## Bi2O2S [#58]
HSE06 results
cell parameter a: 3.905 Å
lattice parameter b: 11.92 Å
c lattice constant: 3.833 Å
density: 8.972 g cm⁻³
mean NN distance: 2.359 Å
shortest bond length from O to its first coordination sphere: 2.201 Å
measured: a = 3.874 Å (X-ray diffraction, on the paper's own axes)